First-principles data

MgGeAs2 in I-42d, at 1.5 GPa
functional: HSE06
lattice constant a: 5.927 Å
lattice constant c: 10.99 Å
density: 4.245 g/cm³
mean distance to the nearest neighbour: 2.465 Å

intermetallic LaAgZnGa<sub>2</sub> in F222
functional: r2SCAN
lattice constant a: 6.171 Å
lattice constant b: 6.190 Å
lattice constant c: 10.64 Å
density: 7.383 g/cm³
mean distance to the nearest neighbour: 2.701 Å
mean distance from Zn to its 4 nearest neighbours: 2.604 Å

Ti2AlN in R3m
functional: r2SCAN
lattice constant a: 2.968 Å
lattice constant c: 20.57 Å
density: 4.341 g/cm³
mean distance to the nearest neighbour: 2.260 Å
experiment: Ti2AlN (P63/mmc): density 4.31 g/cm³ (ceramic)

Ba2AuO2Cl in R-3m
functional: r2SCAN
lattice constant a: 4.318 Å
lattice constant c: 28.99 Å
density: 5.737 g/cm³
mean distance to the nearest neighbour: 2.413 Å
shortest distance from Cl to its first shell of neighbours: 3.340 Å
longest distance from Cl to its first shell of neighbours: 3.771 Å

Cu<sub>4</sub>Ca<sub>4</sub>SbAs<sub>3</sub> in I4mm, at 10 GPa
functional: r2SCAN
lattice constant a: 5.760 Å
lattice constant c: 13.07 Å
density: 5.828 g/cm³
mean distance to the nearest neighbour: 2.638 Å
shortest distance from Ca to its first shell of neighbours: 2.826 Å
longest distance from Ca to its first shell of neighbours: 3.370 Å

tantalum sulfide TaS in P6<sub>3</sub>/mmc
functional: r2SCAN
lattice constant a: 3.248 Å
lattice constant c: 6.694 Å
density: 11.57 g/cm³
mean distance to the nearest neighbour: 2.513 Å
mean distance from Ta to its 6 nearest neighbours: 2.513 Å
experiment: TaS (phase not stated): density 9.2 g/cm³

silver thallium iodide AgTlI<sub>2</sub> in I4/mcm, at 3 GPa
functional: HSE06
lattice constant a: 8.115 Å
lattice constant c: 7.543 Å
density: 7.570 g/cm³
mean distance to the nearest neighbour: 3.011 Å
shortest distance from Tl to its first shell of neighbours: 3.512 Å
longest distance from Tl to its first shell of neighbours: 4.057 Å
experiment: AgTlI2 (I4/mcm) at ambient pressure: a = 8.35, c = 7.66 Å (300 K, X-ray diffraction)

Rb2Li2TeSe in Imma
functional: r2SCAN
lattice constant a: 6.773 Å
lattice constant b: 6.813 Å
lattice constant c: 15.46 Å
density: 3.643 g/cm³
mean distance to the nearest neighbour: 2.994 Å
shortest distance from Te to its first shell of neighbours: 2.894 Å

intermetallic Ti<sub>5</sub>Al<sub>2</sub> in C2/m, at 6 GPa
functional: r2SCAN
lattice constant a: 9.217 Å
lattice constant b: 3.820 Å
lattice constant c: 6.333 Å
density: 4.397 g/cm³
mean distance to the nearest neighbour: 2.756 Å
shortest distance from Al to its first shell of neighbours: 2.766 Å

intermetallic TaNbBi<sub>2</sub> in Pmm2, +1% biaxial strain in the (010) plane
functional: r2SCAN
lattice constant a: 3.855 Å
lattice constant b: 3.767 Å
lattice constant c: 12.71 Å
density: 12.45 g/cm³
mean distance to the nearest neighbour: 2.875 Å
shortest distance from Nb to its first shell of neighbours: 2.879 Å

V2CGe in P63/mmc, at 6 GPa
functional: r2SCAN
lattice constant a: 2.971 Å
lattice constant c: 11.94 Å
density: 6.788 g/cm³
mean distance to the nearest neighbour: 2.159 Å
shortest distance from Ge to its first shell of neighbours: 2.572 Å
longest distance from Ge to its first shell of neighbours: 2.572 Å
experiment: V2CGe (P63/mmc) at ambient pressure: a = 3.003, c = 12.256 Å (powder XRD), density 6.49 g/cm³ (theoretical density from lattice parameters)

IF<sub>3</sub> in Cmc2<sub>1</sub>, at 2 GPa
functional: rVV10
lattice constant a: 5.219 Å
lattice constant b: 7.263 Å
lattice constant c: 6.708 Å
density: 4.804 g/cm³
mean distance to the nearest neighbour: 2.012 Å
shortest distance from F to its first shell of neighbours: 1.940 Å

aluminum gallium titanium oxide AlGa<sub>3</sub>TiO<sub>8</sub> in Cm
functional: r2SCAN
lattice constant a: 12.08 Å
lattice constant b: 2.996 Å
lattice constant c: 9.440 Å
density: 4.847 g/cm³
mean distance to the nearest neighbour: 1.862 Å
β of the conventional cell: 124.2 °

Ca<sub>3</sub>GeO in Imma, +1.5% biaxial strain in the (001) plane
functional: HSE06
lattice constant a: 6.766 Å
lattice constant b: 9.571 Å
lattice constant c: 6.645 Å
density: 3.224 g/cm³
mean distance to the nearest neighbour: 2.530 Å
shortest distance from O to its first shell of neighbours: 2.377 Å
experiment: Ca3GeO (Imma): a = 6.676, b = 9.441, c = 6.676 Å (single crystal, 100 K, single-crystal XRD, on the paper's own axes)

tetragonal Li₂RbPS₄ in I4̄2m, #121
functional: r2SCAN
lattice constant a: 6.590 Å
lattice constant c: 8.307 Å
density: 2.380 g/cm³
mean distance to the nearest neighbour: 2.329 Å
mean distance from S to its nearest neighbour: 2.053 Å

M'-YTaO4 in P2/c, -2% biaxial strain in the (100) plane
functional: r2SCAN
lattice constant a: 5.180 Å
lattice constant b: 5.350 Å
lattice constant c: 5.199 Å
density: 7.740 g/cm³
mean distance to the nearest neighbour: 1.968 Å
shortest distance from Y to its first shell of neighbours: 2.277 Å
experiment: YTaO4 (M' monoclinic, P2/c): a = 5.295, b = 5.46, c = 5.108 Å (300 K, P2/a setting, powder XRD, on the paper's own axes), density 7.55 g/cm³ (lightly doped phosphor)

intermetallic Ca<sub>2</sub>PdIn in Cmmm
functional: r2SCAN
lattice constant a: 5.077 Å
lattice constant b: 5.084 Å
lattice constant c: 7.679 Å
density: 5.049 g/cm³
mean distance to the nearest neighbour: 3.124 Å
mean distance from Pd to its 8 nearest neighbours: 3.063 Å

sodium lithium bismuth iodide NaLi<sub>2</sub>BiI<sub>6</sub> in R3, -1.5% biaxial strain in the (0001) plane
functional: r2SCAN
lattice constant a: 7.574 Å
lattice constant c: 21.43 Å
density: 4.715 g/cm³
mean distance to the nearest neighbour: 2.998 Å
shortest distance from I to its first shell of neighbours: 2.965 Å
longest distance from I to its first shell of neighbours: 3.231 Å

Ga<sub>7</sub>InSe<sub>6</sub>S<sub>2</sub> in P3m1
functional: r²SCAN+D3(BJ)
lattice constant a: 3.742 Å
lattice constant c: 32.12 Å
density: 4.863 g/cm³
mean distance to the nearest neighbour: 2.445 Å
shortest distance from Ga to its first shell of neighbours: 2.376 Å
longest distance from Ga to its first shell of neighbours: 2.606 Å

scheelite-type WBaO<sub>4</sub> in I4<sub>1</sub>/a, at 4.5 GPa
functional: r2SCAN
lattice constant a: 5.554 Å
lattice constant c: 12.31 Å
density: 6.738 g/cm³
mean distance to the nearest neighbour: 1.929 Å
shortest distance from W to its first shell of neighbours: 1.779 Å
longest distance from W to its first shell of neighbours: 1.779 Å
experiment: WBaO4 (tetragonal, I41/a) at ambient pressure: a = 5.613, c = 12.72 Å, density 6.4 g/cm³

intermetallic Nb<sub>5</sub>Cr in Cmmm, at 20 GPa
functional: r2SCAN
lattice constant a: 4.533 Å
lattice constant b: 13.02 Å
lattice constant c: 3.141 Å
density: 9.253 g/cm³
mean distance to the nearest neighbour: 2.624 Å
shortest distance from Cr to its first shell of neighbours: 2.584 Å

rubidium silver gold sulfide RbAg<sub>2</sub>AuS<sub>2</sub> in C2/m
functional: HSE06
lattice constant a: 10.59 Å
lattice constant b: 5.878 Å
lattice constant c: 5.990 Å
density: 5.010 g/cm³
mean distance to the nearest neighbour: 2.574 Å
mean distance from Rb to its 18 nearest neighbours: 4.066 Å

vanadium molybdenum niobium sulfide VMoNbS<sub>6</sub> in Cm, -1% biaxial strain in the (001) plane
functional: r²SCAN+D3(BJ)
lattice constant a: 16.55 Å
lattice constant b: 3.192 Å
lattice constant c: 6.298 Å
density: 4.515 g/cm³
mean distance to the nearest neighbour: 2.366 Å
shortest distance from Nb to its first shell of neighbours: 2.428 Å

zirconium tin oxide ZrSn<sub>2</sub>O<sub>6</sub> in P-31m
functional: r2SCAN
lattice constant a: 5.267 Å
lattice constant c: 4.579 Å
density: 6.411 g/cm³
mean distance to the nearest neighbour: 2.074 Å

YInGe2O7 in C2, +1% biaxial strain in the (001) plane
functional: r2SCAN
lattice constant a: 6.948 Å
lattice constant b: 9.020 Å
lattice constant c: 4.851 Å
density: 5.143 g/cm³
mean distance to the nearest neighbour: 1.831 Å
shortest distance from O to its first shell of neighbours: 1.743 Å

lead cadmium selenide Pb<sub>6</sub>CdSe<sub>7</sub> in I4/mmm
functional: r2SCAN
lattice constant a: 4.345 Å
lattice constant c: 42.61 Å
density: 7.881 g/cm³
mean distance to the nearest neighbour: 2.933 Å

Ca2NI in P63/mmc
functional: r2SCAN
lattice constant a: 3.804 Å
lattice constant c: 14.52 Å
density: 4.035 g/cm³
mean distance to the nearest neighbour: 2.694 Å
shortest distance from I to its first shell of neighbours: 3.281 Å
longest distance from I to its first shell of neighbours: 3.281 Å

cadmium arsenide CdAs<sub>2</sub> in I4<sub>1</sub>22
functional: r2SCAN
lattice constant a: 8.051 Å
lattice constant c: 4.708 Å
density: 5.709 g/cm³
mean distance to the nearest neighbour: 2.536 Å
experiment: a = 7.954, c = 4.678 Å, density 5.8 g/cm³ (directly measured)

Zn<sub>4</sub>S<sub>2</sub>SeTe in Pm, +0.8% uniaxial strain along [100]
functional: r2SCAN
lattice constant a: 6.590 Å
lattice constant b: 3.981 Å
lattice constant c: 6.879 Å
density: 4.898 g/cm³
mean distance to the nearest neighbour: 2.395 Å
shortest distance from Te to its first shell of neighbours: 2.579 Å

MoSbBi in I4/mmm, +0.5% biaxial strain in the (001) plane
functional: r²SCAN+D3(BJ)
lattice constant a: 3.247 Å
lattice constant c: 28.67 Å
density: 9.377 g/cm³
mean distance to the nearest neighbour: 2.869 Å
shortest distance from Mo to its first shell of neighbours: 2.654 Å
longest distance from Mo to its first shell of neighbours: 3.247 Å

Cd<sub>2</sub>Rb<sub>2</sub>F<sub>4</sub>BrCl in I4mm
functional: PBEsol
lattice constant a: 5.960 Å
lattice constant c: 13.14 Å
density: 4.177 g/cm³
mean distance to the nearest neighbour: 2.392 Å
shortest distance from F to its first shell of neighbours: 2.225 Å
longest distance from F to its first shell of neighbours: 2.233 Å

KNaPb2Br6 in R3, +1.6% uniaxial strain along [1-100]
functional: r2SCAN
lattice constant a: 7.871 Å
lattice constant c: 20.46 Å
density: 4.387 g/cm³
mean distance to the nearest neighbour: 3.034 Å
shortest distance from Pb to its first shell of neighbours: 3.009 Å
longest distance from Pb to its first shell of neighbours: 3.071 Å